DFT results

| Formula | Symmetry | Case | Method | Remark | Calculated band gap [eV] | observed |
|---|---|---|---|---|---|---|
| InBN2 | P3m1 | - | DFT (LDA) | doubtful: so small a gap may close between the k-points | 0.0 | - |
| Cd₂SnSe₂Te | P3m1 | 1.5 GPa | DFT (r2SCAN) | - | 0.0 | - |
| Ni₄Ti₄GeSi₃ | Pm | shear strain of +6.75% between the [010] and [001] directions | DFT (r2SCAN) | - | 0.0 | - |
| FeCrSi2 | P21 | +3% uniaxial strain along [100], other dimensions held | rSCAN | - | 0.0 | - |
| Sr2GaTaO6 | I4/m | +0.5% biaxial strain in the (001) plane | HSE06@PBE | - | 5.9 | - |
| VFe2Be | Fm-3m | on the lattice of VFe2Al | TPSS | doubtful | 0.0 | - |
| Ga3AlO6 | R3 | - | DFT (r2SCAN) | - | 4.2 | Al0.5Ga1.5O3 (alloy, monoclinic beta, C2/m): band gap = 5.15 eV (film, XPS energy loss onset) |
| cubic strontium fluoride | Fm-3m | - | HSE06@PBE | - | 9.1 | - |
| BiLiK₂I₆ | Fm-3m | - | DFT (PBE) | - | 2.0 | - |
| HfTiSi | P6₃/mmc | - | DFT (r2SCAN) | - | 0.0 | - |
| KRbBrI | P4/mmm | +2.4% (001) biaxial strain | GW (G₀W₀@PBE) | - | 6.2 | - |
| InGaP2 | P3m1 | +1% uniaxial strain along [0001] | HSE06@PBE | - | 1.4 | InGaP2 (phase not stated): band gap = 1.83 eV (p-type) |
| ordered K₃P₀.₅As₀.₅ | P-6m2 | - | MS2 | - | 0.4 | - |
| antimony tritelluride | - | 2D sheet | LAK | - | 0.9 | - |
| SnCdSe₂ | P-6m2 | 1.5 GPa | DFT (r2SCAN) | - | 0.0 | - |
| Sn₂GeTe₃ | P-3m1 | -1% [0001] uniaxial strain | DFT (r2SCAN) | - | 0.2 | - |
| Si₄CGe₃ | Pm | +2.4% [001] uniaxial strain | rSCAN | - | 0.0 | - |
| Ta3VO10 | Pm | at 12 GPa | WC | - | 1.4 | - |
| TiTaC₂ | R-3m | - | PW91 | - | 0.0 | - |
| WHfN₂ | P-6m2 | +2% (10-10) biaxial strain | DFT (r2SCAN) | - | 0.0 | - |
| In4Se3S | P3m1 | - | PBE0@PBE | - | 1.8 | - |
| Ga₂Y₅N₇ | R3m | - | DFT (LDA) | - | 0.9 | - |
| TiAl₂PbO₆ | P4/mmm | 2.5 GPa | revPBE | - | 0.5 | - |
| HfGe₃O₈ | Cmmm | lattice parameters set to HfTi₃O₈ values | DFT (PBE) | - | 1.0 | - |